Simulation summary

(11-20) GaCdSbS surface [R3m, rhombohedral]
functional: r2SCAN+rVV10
surface energy γ: 0.56 J m⁻²

Sr2NiH5 [I4mm]
functional: r2SCAN+rVV10
magnetization M: 0.00 μB/atom

CaAlO4B [Ccc2, orthorhombic]
functional: r2SCAN meta-GGA
calculated band gap Eg: 5.46 eV

Ni3IrGe4 [Pm]
functional: r2SCAN meta-GGA
formation energy per atom: -0.29 eV atom⁻¹

(100) VHfF6 surface [Fm-3m, cubic]
functional: r2SCAN meta-GGA
surface energy γ: 0.47 J m⁻²

Cu2ZnGeTe2S2 [C2]
functional: HSE06 hybrid DFT
calculated band gap Eg: 0.81 eV

(110) stannite CdCu2GeSe4 surface, slab: large
functional: the study of adsorption in HSE06+D4 (starting from r2SCAN's structures)
energy of adsorption of CO from the D4-corrected HSE06 hybrid functional: -0.87 eV

AlTc2Ti3 [P4/mmm, tetragonal]
functional: r2SCAN meta-GGA
elongation of the equilibrium morphology: 1
flatness of the minimum-surface-energy crystal shape: 1.2
percentage of total facet area from the dominant form in the equilibrium morphology: 22.1 %
mean specific surface energy of the Wulff polyhedron: 2.42 J m⁻²
E_form (5 nm NP): -0.294 eV atom⁻¹
equilibrium crystal shape (ECS) sphericity Ψ: 0.95

AcNaS2 [I4_1/amd, tetragonal]
functional: r2SCAN+rVV10
magnetization M: 0.00 μB/atom

GdSc2N3 [P-3m1]
functional: r2SCAN meta-GGA
formation energy per atom: -1.97 eV atom⁻¹

berlinite (AlPO4) [P3121]
functional: G₀W₀@r2SCAN
calculated smallest vertical QP gap minus fundamental QP gap (G₀W₀ without e–h interaction): 0.08 eV

IrSc15C8 [P3m1, trigonal]
functional: r2SCAN meta-GGA
crystallographic density Dx: 3.83 g/cm³
signed distance to the hull of all other phases (positive above): 132 meV atom⁻¹
atomization energy per atom: 5.86 eV atom⁻¹
density of states at the Fermi level: 0.48 per eV per atom

(100) SnPd3Sc surface [Cmcm, orthorhombic]
functional: r2SCAN meta-GGA
surface energy γ: 1.17 J m⁻²

zircon-type YAsO4 [I41/amd]
functional: r2SCAN meta-GGA
volume per atom: 13.1 Å³/atom
expt.: volume 12.40 Å³/atom (diffraction)

(102) L-Ta3LiO8 surface
functional: r2SCAN meta-GGA
surface energy γ: 1.14 J m⁻²

Pd13Si2 [P-1, triclinic]
functional: r2SCAN meta-GGA
crystallographic density Dx: 10.84 g/cm³
signed distance to the hull of all other phases (positive above): 33 meV atom⁻¹
atomization energy per atom: 4.47 eV atom⁻¹
density of states at the Fermi level: 0.53 per eV per atom